Simulation summary

Measurements on RuP (Pnma) find a density of 8.194 g/cm³ (x-ray) and a = 5.524, c = 6.128 Å (orthorhombic Pnma, 300 K, powder XRD, on the paper's own axes). According to r²SCAN, RuP (ruthenium monophosphide) (Pnma, #62) has a ρ of 8.150 g/cc, a mean nearest-neighbor separation of 2.330 Å, a lattice parameter a of 5.519 Å, a lattice constant b of 3.173 Å, a lattice parameter c of 6.145 Å and an average Ru-site bond length (10 nearest neighbors) of 2.618 Å. According to PBEsol+DMFT, Co1 W1 (Pmma, #51) has a long-time d-shell moment in the paramagnet (maximum over sites) of 0.147 μB, a maximum short-time (τ = 0) d-shell moment of 1.465 μB and a quasiparticle mass enhancement of 1.232. According to PBEsol+DMFT, FeNi5 (P-62m) has a long-time d-shell moment in the paramagnet (maximum over sites) of 2.563 μB and a maximum short-time (τ = 0) d-shell moment of 2.782 μB. According to ωB97X, As1 Cs1 K1 Mg2 Sb1 (Imm2, #44) has an energy of mixing ΔE_mix (reference states: CsKMg2Sb2 and CsKMg2As2, both in space group P4mm) of 9.841 meV atom⁻¹.